DFT results

Within B3LYP, trigonal ordered HfS₀.₅Se₁.₅ in P3m1 (-1.5% biaxial strain in the (0001) plane) is found to have a computed energy gap of 1.17 eV. Experimentally, unstrained HfS0.5Se1.5 (alloy, P-3m1) has a band gap of 1.35 eV (300 K, optical absorption edge).